| formula | space group | case | theory | cell volume per atom [Å^3/atom] | observed |
|---|---|---|---|---|---|
| LiZrIrSn | P4/nmm | - | DFT (PBEsol) | 17 | - |
| fcc Ni | - | +0.75% uniaxial strain along [111] | OFR2 | 10 | unstrained Ni (Fm-3m): volume 10.94 Å³/atom (293 K, diffraction) |
| In6GaN7 | R3 | +1.2% uniaxial strain along [1-100] | PET-OMat-S (machine-learned potential) | 15 | - |
| Hf4C2AsS | P-6m2 | - | DFT (PBEsol) | 15 | - |
| Ru4Zn3Sn | I4/mmm | - | DFT (PBEsol) | 14 | - |
| InYTe2 | P4/mmm | - | r2SCAN meta-GGA | 30 | - |
| TaAg8 | I4/mmm | at 2 GPa | r2SCAN meta-GGA | 17 | - |
| RuCoSi4 | R-3m | at 5 GPa | r2SCAN meta-GGA | 13 | - |
| Zr3S2Se2Te2 | P-3m1 | +2% biaxial strain in the (0001) plane | rev-vdW-DF2 | 27 | - |
| BeHg3STe3 | R3m | - | r2SCAN meta-GGA | 30 | - |
| InMnVF6 | P-31c | - | PET-OMat-S (machine-learned potential) | 18 | - |
| Sr2LaNbO6 | C2/m | - | DFT (PBEsol) | 15 | - |